First-principles data

galena (PbS) [Fm-3m] was studied in SevenNet-l3i5 (machine-learned potential) (remark: without LO-TO splitting), where its top zone-centre optical mode equals 36 cm-1. When PbS (Fm-3m) is measured, the highest zone-centre phonon is 65.04 cm⁻¹ (300 K, zone-centre TO phonon).
Within r²SCAN+rVV10, PbAs2Se2Te2 [R-3m] (on the lattice of PbAs2S2Te2) (remark: without LO-TO splitting) is found to have a top zone-centre optical mode of 223 cm-1.
yttrium scandium indium nitride (YScInN3) [P3m1] was studied in PET-MAD-S 1.6 (machine-learned potential) (remark: without LO-TO splitting), where its top zone-centre optical mode equals 612 cm-1.
rutile TiO2 [P42/mnm] (-0.75% biaxial strain in the (001) plane) was studied in Buckingham (force field) (remark: without LO-TO splitting), where its top zone-centre optical mode equals 892 cm-1. Measurements on unstrained TiO2 (rutile, P42/mnm) find a highest zone-centre phonon of 826 cm⁻¹ (Raman-active B2g mode).
WMoS3Te [P3m1] (+3% biaxial strain in the (0001) plane) was studied in PET-OMat-S+D3(BJ) (machine-learned potential) (remark: without LO-TO splitting), where its top zone-centre optical mode equals 434 cm-1.
TaSi2C3 [P3m1] was studied in PET-MAD-S 1.6 (machine-learned potential) (remark: without LO-TO splitting), where its top zone-centre optical mode equals 841 cm-1.
Within EAM (force field), PdNi2 intermetallic [P-3m1] (remark: without LO-TO splitting) is found to have a top zone-centre optical mode of 259 cm-1.
lithium indium hydride (Li4InH4) [I4/m] was studied in PET-OMat-S (machine-learned potential) (remark: without LO-TO splitting), where its top zone-centre optical mode equals 1088 cm-1.
Within r2SCAN, SnGeSi2O8 [Cmmm] (remark: without LO-TO splitting) is found to have a top zone-centre optical mode of 892 cm-1.
Al5InAs2Sb4 [P3m1] was studied in PET-MAD-S 1.6 (machine-learned potential) (remark: without LO-TO splitting), where its top zone-centre optical mode equals 359 cm-1.
AuCuSn2 intermetallic [P-3m1] was studied in MACE-MPA-0 (machine-learned potential) (remark: without LO-TO splitting), where its top zone-centre optical mode equals 205 cm-1.
lutetium tantalum sulfide (LuTaS4) [P-4m2] was studied in PBE (remark: without LO-TO splitting), where its top zone-centre optical mode equals 367 cm-1.
GeSiO4 [F-43m] (at 5 GPa) was studied in PET-OMat-S (machine-learned potential) (remark: without LO-TO splitting), where its top zone-centre optical mode equals 1190 cm-1.
hexagonal Na3Sb (+2% uniaxial strain along [1-100]) was studied in PET-OMat-S (machine-learned potential) (remark: without LO-TO splitting), where its top zone-centre optical mode equals 190 cm-1.
Within rev-vdW-DF2, chloromagnesite (MgCl2) (remark: without LO-TO splitting) is found to have a top zone-centre optical mode of 343 cm-1.
Within GFN1-xTB (tight binding), ordered Si0.5Ge0.25Sn0.25 [P3m1] (+2% biaxial strain in the (0001) plane) (remark: without LO-TO splitting) is found to have a top zone-centre optical mode of 367 cm-1.